r²SCAN+rVV10 run on Zn₂TeS (I-42d) finished: volume = 23 Å³/atom
r2SCAN run on Zr₄Fe₃RuGe₄ (P-42m) finished: volume = 17 Å³/atom
HSE06 run on Cu₈Mo₃SO₁₉F (Pm) finished: volume = 14 Å³/atom
r²SCAN+rVV10 run on Cs₂MgGeTe₄ (Fddd) finished: volume = 42 Å³/atom
r2SCAN run on Li₂PbGeS₄ (I-42m) finished: volume = 21 Å³/atom
r²SCAN+rVV10 run on HgAl₂S₄ (P-42c) finished: volume = 22 Å³/atom [measured: HgAl2S4 (I-4): volume 22.07 Å³/atom (diffraction)]
r²SCAN+rVV10 run on Cs₄Na₃CaSbTe₃ (P2₁/m) finished: volume = 40 Å³/atom
HSE06 run on MgZnGaS₃Cl (Pc) finished: volume = 22 Å³/atom